| Crystal | Symmetry | Method | V/N [Å3/atom] | lab value |
|---|---|---|---|---|
| KHg<sub>2</sub> | Fd-3m | r2SCAN meta-GGA | 30 | KHg2 (Imma): volume = 30.55 Å³/atom (diffraction) |